Simulation summary

beta-LiAsSe2(010) surface by r2SCAN meta-GGA (remark: on (010), next to As and Se) => E_a(H2* dissociation, r2SCAN) 1.68 eV, energy barrier for dissociating gaseous H2 on the surface (r²SCAN) 1.604 eV, r2SCAN energy of H2 fragments coadsorbed on neighboring sites 0.54 eV, DFT-r2SCAN transition-state energy for bond cleavage in H2 1.60 eV
VCr2B4 in Immm, (110) surface by r2SCAN meta-GGA => E_vac − E_F 4.87 eV
AgSbTe2 in R-3m by r2SCAN+rVV10 => volume 27.8 Å³/atom [expt.: AgSbTe2 (P4/mmm): volume = 27.91 Å³/atom (293 K, diffraction)]
Cu2GeTe2S in Imm2, no. 44 by HSE06 hybrid DFT => crystal density 5.62 g/cc, energy above the lowest-energy combination of other phases 67 meV per atom
InSbS2 in P21/m, no. 11 by an optimally tuned hybrid (PBE-based) => tuned percentage of short-range HF exchange 23.5 %, Wannier spread Ω of the orbital used for tuning 5.48 Å²
iridium boride (Ir2B) in P63/mmc, no. 194, Cu at infinite dilution by r2SCAN meta-GGA => solution energy of Cu 0.26 eV, solution enthalpy ΔH_sol of Cu at the solid solubility limit 0.30 eV, ΔV_rel(Cu) -1.9 Å^3, enthalpy of solution at saturation relative to that from the pure element 0.04 eV
greenockite (CdS) by DD-r2SCANH with spin-orbit coupling => excess of the smallest direct bandgap over the fundamental bandgap at the DD-r2SCANH level 0.00 eV
La-Ni-Ga compound La3Ni2Ga2 in Pbcm, no. 57, (210) surface, treated as non-magnetic by r2SCAN meta-GGA => E_vac − E_F 2.87 eV
Th-Co-Cd compound Th3CoCd3 in Fd-3m, no. 227 by r2SCAN meta-GGA => modulus of elasticity in shear 31 GPa, Young's modulus E 82 GPa
Nb-Au compound Nb4Au in R-3m, no. 166 by r2SCAN meta-GGA => volume 17.9 Å³/atom
Hg2CdTe2Se in P3m1, no. 156, elements: metals by r2SCAN meta-GGA => lowest formation energy of an A_B + B_A antisite defect pair 0.13 eV
strontium gallium germanide (SrGaGe) in P63/mmc, no. 194, (10-13) surface by r2SCAN meta-GGA => surface formation energy 0.69 J m-2
Ag2CdGeS4 in Pc, no. 7 by HSE06 hybrid DFT => computed direct band gap 2.05 eV, computed band gap in the presence of spin-orbit coupling 2.03 eV, crystal density 4.70 g/cc, energy above the lowest-energy combination of other phases -16 meV per atom [expt.: Ag2CdGeS4 (orthorhombic): density = 4.827 g/cm³ (calculated from X-ray cell); Ag2CdGeS4 (Pna21): band gap = 2.32 eV (UV/vis/NIR diffuse reflectance)]
Cu2CdSiTeSe3 in Cm by r2SCAN meta-GGA => crystal density 5.53 g/cc, energy above the lowest-energy combination of other phases 21 meV per atom, cohesive energy of the solid 3.32 eV per atom
Sc3MnC4 in Immm by r2SCAN meta-GGA => ΔE_f -0.55 eV per atom
hexagonal FeInO3 in P63/mmc, no. 194 by r2SCAN+U => degree of elongation of the equilibrium particle shape 1.22, ECS flatness 1, area fraction of the dominant facet family in the Wulff shape 59 %, ⟨γ⟩_Wulff 1.29 J m-2, formation energy at a particle size of 5 nm -1.686 eV per atom, sphericity of the equilibrium crystal shape 0.92
BaSrLaBiO6 in P-1, no. 2 by r2SCAN+rVV10 => modulus of elasticity in shear 51 GPa, Young's modulus E 134 GPa
CoPtO2 delafossite by r2SCAN meta-GGA => crystal density 11.59 g/cc, energy above the lowest-energy combination of other phases -110 meV per atom, cohesive energy of the solid 5.07 eV per atom, density of states at the Fermi level 0.10 per eV per atom
tetragonal Ta5Si3 by r2SCAN meta-GGA => volume 15.8 Å³/atom [expt.: volume = 15.44 Å³/atom (diffraction)]
BaCuBr3 in P21/c, (100) surface by r2SCAN+rVV10 => E_vac − E_VBM 5.40 eV
zirconium lead telluride (Zr5Pb3Te) in P63/mcm, no. 193, (11-22) surface by r2SCAN meta-GGA (remark: on (11−22), next to Zr) => r2SCAN energy of H2 fragments coadsorbed on neighboring sites -1.74 eV
Ce-Cu-Ag-In compound CeCuAgIn in F-43m, no. 216 by r2SCAN meta-GGA (remark: the magnetic order is undecided) => net spin moment 0.00 μB/atom
In2TeS5 in P1, no. 1 by r2SCAN meta-GGA => modulus of elasticity in shear 9 GPa, Young's modulus E 23 GPa
Ag3F8 in P21/c by r2SCAN meta-GGA => crystal density 5.28 g/cc, energy above the lowest-energy combination of other phases -5 meV per atom, cohesive energy of the solid 2.65 eV per atom